Computed values

Task: estimate the r2SCAN50 result for rhombohedral Mg<sub>4</sub>ZnS<sub>5</sub> (R-3m).
Answer: calculated smallest direct gap 6.099 eV

Q: What does hybrid DFT (HSE06) give for orthorhombic InGa<sub>2</sub>AlAs<sub>4</sub> (Amm2)?
A: The volume is 24.1 Å³ per atom.

Q: What does PET-MAD-S 1.6 (machine-learned potential) give for tetragonal SrGe<sub>2</sub>Bi (P4/mmm)?
A: The formation energy is -0.18 eV per atom.

Q: What does DFT (PBEsol) give for MgO2 (Pa-3) (-1.5% biaxial strain in the (001) plane)?
A: The lowest optical phonon at the zone centre (negative if imaginary) is 213.6 cm⁻¹, the mean electronic relative permittivity is 3.022 and the long-wavelength refractive index (mean over directions) is 1.738.

Task: estimate the DFT (r2SCAN) result for orthorhombic Mo<sub>2</sub>CuGa (Pmmm) (in the V<sub>2</sub>CuGa lattice).
Answer: mean distance to the nearest neighbour 2.509 Å and mean distance from the Mo site to its 12 nearest neighbours 2.643 Å

Task: estimate the PET-MAD-S 1.6 (machine-learned potential) result for N2H8AtCl (F-43m).
Answer: highest zone-centre vibration of the computed cell 3273 cm⁻¹ and energy of mixing from NH4At and NH4Cl in the P-43m structure 26.93 meV/atom

Q: What does SOGGA give for tetragonal MgNi<sub>2</sub>Ga (P4/mmm)?
A: The elastic Debye temperature is 381.9 K.

Task: estimate the DFT (PBEsol) result for hexagonal AgCu (P6<sub>3</sub>/mmc).
Answer: volume 16.0 Å³ per atom

Q: What does DFT (r2SCAN) give for hexagonal KLuO<sub>2</sub> (P6<sub>3</sub>/mmc)?
A: The hole mass (harmonic mean over directions) is 1.292 m_e.

Task: estimate the DD-PBE0 result for HfTiGe2C4 (P3m1) (on the lattice of HfTiSi2C4).
Answer: calculated band gap 1.67 eV

Q: What does DFT (PBEsol) give for trigonal AgIrS<sub>2</sub> (P-3m1) (remark: without LO-TO splitting)?
A: The highest zone-center phonon is 322 cm⁻¹.

Task: estimate the PBEsol+D3(BJ) result for TlSiO3 (P-31m).
Answer: formation energy -1.54 eV per atom

Task: estimate the hybrid DFT (HSE06) result for tetragonal LaCoNiB<sub>2</sub> (I-4m2).
Answer: calculated band gap 0.00 eV

Q: What does PET-OMat-S (machine-learned potential) give for orthorhombic GaAl<sub>3</sub>P<sub>2</sub>As<sub>2</sub> (Amm2) (pressure: 2 GPa)?
A: The mean lattice thermal conductivity at 300 K is 35.98 W/(m K) and the mean lattice thermal conductivity at 300 K with a single isotope of each element is 36.61 W/(m K).

Task: estimate the DFT (r2SCAN) result for Ba2Sr2SSe3 (Pmmm).
Answer: mean electronic relative permittivity 4.636 and long-wavelength refractive index (mean over directions) 2.153

Task: estimate the vdW-DF-cx result for orthorhombic CoNi<sub>5</sub> (Cmmm) (in the CoCu<sub>5</sub> lattice).
Answer: density of states within about 0.2 eV of the Fermi level 1.563 states/eV per atom, spin polarisation near the Fermi level -77.88 % and largest spin moment on one atom 1.736 μB

Task: estimate the DFT (r2SCAN) result for orthorhombic Pd<sub>3</sub>Bi (Pmmn).
Answer: volume 17.3 Å³ per atom

Task: estimate the WC result for tetragonal indium phosphate (InPO<sub>4</sub>) (I-4).
Answer: volume 15.9 Å³ per atom
As measured, InPO4 (Cmcm) has a volume of 11.75 Å³/atom (diffraction).

Q: What does hybrid DFT (HSE06) give for tetragonal Sc<sub>3</sub>PdN (I4/mcm) (in the Sc<sub>3</sub>PdO lattice)?
A: The density of states within about 0.2 eV of the Fermi level is 0.710 states/eV per atom.

Q: What does DFT (PBEsol) give for rhombohedral CsLaTe<sub>2</sub> (R-3m)?
A: The elastic Debye temperature is 158.3 K.

Task: estimate the DFT-LDA result for monoclinic In<sub>4</sub>AlGaP<sub>2</sub>As<sub>4</sub> (Cm) (remark: doubtful: the gap is so narrow that the bands may be crossed or inverted).
Answer: calculated smallest direct gap 0.044 eV

Task: estimate the DFT (r2SCAN) result for tetragonal Ag<sub>2</sub>AlBO<sub>4</sub> (I-4).
Answer: calculated smallest direct gap 1.665 eV

Q: What does DFT (PBEsol) give for orthorhombic WAu<sub>5</sub> (Cmmm) (remark: without LO-TO splitting)?
A: The highest zone-center phonon is 153 cm⁻¹.

Task: estimate the DFT-LDA result for trigonal Mg<sub>2</sub>CoO<sub>3</sub> (P-3m1).
Answer: magnetic moment 0.50 μB per atom